With LDA, we obtain for rutile stannic oxide (P4₂/mnm) a calculated band gap of 0.82 eV. When it is measured, the band gap is 3.62 eV (rutile, 298 K).
With PBEsol, we obtain for Co₂ZrSi₂ (I4/mmm) a density of states within about 0.2 eV of the Fermi level of 0.518 states/eV per atom, a shear modulus (Hill average) of 117.8 GPa, a Young's modulus (Hill average) of 295.4 GPa, an elastic constant C11 of 329.5 GPa, an elastic constant C12 of 132.5 GPa and an elastic constant C13 of 132.6 GPa.
With PBE, we obtain for RhAgCu2 (P4/mmm) (on the lattice of NiAgCu2) a density of states within about 0.2 eV of the Fermi level of 0.703 states/eV per atom and a mean Fermi velocity of 3.872 10⁵ m/s.
With GFN1-xTB (tight binding), we obtain for carbon (Fd3̄m) (+1.6% uniaxial strain along [001], other dimensions held) a lowest optical phonon at the zone centre (negative if imaginary) of 1296 cm⁻¹.
Calculations on rock-salt calcium sulphide (Fm3̄m) (at 1 GPa) with PBEsol yield a calculated band gap of 2.12 eV. Measurements on CaS (Fm-3m) at ambient pressure find a band gap of 4.4 eV (indirect).
With PET-OMAD-S (machine-learned potential), we obtain for PbCdSe2 (R-3m) a bulk modulus of 57 GPa.
With WC, we obtain for B1 potassium fluoride (at 6 GPa) a volume of 16.5 Å³/atom. In the lab, KF (Fm-3m) at ambient pressure shows a volume of 19.11 Å³/atom (diffraction).
Calculations on Ti₂CuAl (Pmm2) (on the lattice of Ru2CuAl) with PBEsol yield a density of states within about 0.2 eV of the Fermi level of 1.087 states/eV per atom, a mean Fermi velocity of 2.352 10⁵ m/s, a Drude plasma energy (mean over directions) of 4.072 eV and a resistivity times mean free path, ρλ (mean over directions) of 9.174 10⁻¹⁶ Ω m².
With r2SCAN, we obtain for Al₂GaN₃ (P3̄m1) a mean electron effective mass of 0.36 m_e.
With PBEsol, we obtain for rock-salt cesium hydride (Fm3̄m) (remark: without LO-TO splitting) a highest zone-center phonon frequency of 403 cm-1.
With LDA, we obtain for Heusler TiRu₂Al a mean Fermi velocity of 3.464 10⁵ m/s.
Calculations on fluorite-type NbH2 (Fm-3m) with revPBE yield a volume of 7.9 Å³/atom. As measured, it has a volume of 7.92 Å³/atom (diffraction).
Calculations on cubic lithium sulphide with PBEsol yield a shear modulus (Hill average) of 33.78 GPa, a Young's modulus (Hill average) of 80.07 GPa, an elastic constant C11 of 86.23 GPa, an elastic constant C12 of 20.45 GPa and an elastic constant C44 of 34.39 GPa.
With MACE-MPA-0 (machine-learned potential), we obtain for ZrNbN (P3m1) an elastic constant C44 of 38.18 GPa, a Poisson's ratio (Hill average) of 0.342, a longitudinal speed of sound in a polycrystal of 5.882 km/s, a transverse speed of sound in a polycrystal of 2.881 km/s and an elastic Debye temperature of 392.7 K.
With PBEsol, we obtain for Ta3NbC4 (Pm-3m) a lowest optical phonon at the zone centre (negative if imaginary) of 151.8 cm⁻¹.
With PBEsol, we obtain for zinc(II) sulfide (P6₃/mmc) a formation energy of -0.53 eV/atom. Measurements on ZnS (zincblende, F-43m) find a formation enthalpy of -206 kJ/mol (298.15 K).